{"compound": "Heusler AlNi₂Zr", "method": "r2SCAN meta-GGA", "volume [Å³ per atom]": 14.1}
{"compound": "Ca₃Al₂O₆ (tricalcium aluminate)", "space_group": "P1", "method": "HSE06 hybrid DFT", "volume [Å³ per atom]": 13.8, "observed": "Ca3Al2O6 (Pm-3m): volume 13.43 Å³/atom (diffraction)"}
{"compound": "AsGePZn", "space_group": "Cc", "method": "r2SCAN meta-GGA", "volume [Å³ per atom]": 21.2}
{"compound": "BaNiAl4", "space_group": "Cmcm", "method": "r2SCAN meta-GGA", "volume [Å³ per atom]": 20.2}
{"compound": "GaPdSc", "space_group": "Pnma", "method": "DFT (PBEsol)", "volume [Å³ per atom]": 16.9}
{"compound": "CaSn₄Te₅", "space_group": "I4/mmm", "method": "rev-vdW-DF2", "volume [Å³ per atom]": 32.4}
{"compound": "V2P4S13", "space_group": "P-1", "method": "r²SCAN+rVV10", "volume [Å³ per atom]": 23.3, "observed": "volume 23.14 Å³/atom (diffraction)"}
{"compound": "IrPtTe₃", "space_group": "R-3m", "method": "r²SCAN+rVV10", "volume [Å³ per atom]": 23.7}
{"compound": "AgNaSb₂", "space_group": "Cmcm", "method": "r²SCAN+rVV10", "volume [Å³ per atom]": 27.0}
{"compound": "O₃RhY", "space_group": "Pnma", "method": "r²SCAN+rVV10", "volume [Å³ per atom]": 11.3}
{"compound": "Ba₃Mo₂O₈", "space_group": "C2", "method": "r²SCAN+U", "volume [Å³ per atom]": 16.9}
{"compound": "AsBa₂₄BrO₄₈W₆", "space_group": "Fm-3m", "system": "treated as non-magnetic", "method": "HSE06 hybrid DFT", "volume [Å³ per atom]": 16.9}
{"compound": "In₂NTi₂", "space_group": "R-3m", "method": "r2SCAN meta-GGA", "volume [Å³ per atom]": 16.5}
{"compound": "BeCu₃", "space_group": "P4/mmm", "method": "r2SCAN meta-GGA", "volume [Å³ per atom]": 10.5}
{"compound": "CoMg₇O₁₆V₈", "space_group": "P-1", "method": "HSE06 hybrid DFT", "volume [Å³ per atom]": 9.6}
{"compound": "NdTe₅", "space_group": "Pnma", "method": "r²SCAN+D4", "volume [Å³ per atom]": 35.4}
{"compound": "MnScSi", "space_group": "P-62m", "method": "r2SCAN meta-GGA", "volume [Å³ per atom]": 16.5}
{"compound": "F₄₈P₁₆PbPd₃", "space_group": "I-4m2", "method": "r²SCAN+rVV10", "volume [Å³ per atom]": 17.9}
{"compound": "Nb2SnC MAX phase", "space_group": "P63/mmc", "method": "r2SCAN meta-GGA", "volume [Å³ per atom]": 15.9}
{"compound": "C₂₄Ga₈NiTi₁₆Zr₁₆", "space_group": "P-6m2", "system": "treated as non-magnetic", "method": "r2SCAN meta-GGA", "volume [Å³ per atom]": 13.4}
{"compound": "Ba₁₆O₄₀STe₇", "space_group": "P-1", "method": "r²SCANh", "volume [Å³ per atom]": 15.4}
{"compound": "MoO₃ (molybdenum(VI) oxide)", "space_group": "Pbcn", "method": "HSE06 hybrid DFT", "volume [Å³ per atom]": 14.1, "observed": "MoO3 (Pnma): volume 12.69 Å³/atom (diffraction)"}
{"compound": "Mg3IrO6", "space_group": "R-3", "method": "r²SCANh", "volume [Å³ per atom]": 10.7}
{"compound": "AgZn2InS4", "space_group": "I-4", "method": "r²SCAN+rVV10", "volume [Å³ per atom]": 21.6}
{"compound": "AlBe₄Ni", "space_group": "F-43m", "method": "r2SCAN meta-GGA", "volume [Å³ per atom]": 9.0}
{"compound": "full-Heusler AlAu₂Sc", "method": "r²SCAN+rVV10", "volume [Å³ per atom]": 17.4}
{"compound": "Ba₇O₁₉Ti₆", "space_group": "C2/m", "method": "r2SCAN meta-GGA", "volume [Å³ per atom]": 14.4}
{"compound": "brownmillerite-type In₂O₅Sr₂", "method": "HSE06 hybrid DFT", "volume [Å³ per atom]": 15.6, "observed": "volume 15.46 Å³/atom (diffraction)"}
{"compound": "Fe₄NbTi₅", "space_group": "P4/mmm", "method": "r2SCAN meta-GGA", "volume [Å³ per atom]": 13.7}
{"compound": "Hf₁₅N₈Sb", "space_group": "Imm2", "method": "r2SCAN meta-GGA", "volume [Å³ per atom]": 15.6}
{"compound": "PtTe₅V", "space_group": "Cmcm", "system": "treated as non-magnetic", "method": "r²SCAN+rVV10", "volume [Å³ per atom]": 26.8}
{"compound": "InSbSn₃", "space_group": "P2₁/m", "method": "r²SCAN+rVV10", "volume [Å³ per atom]": 28.0}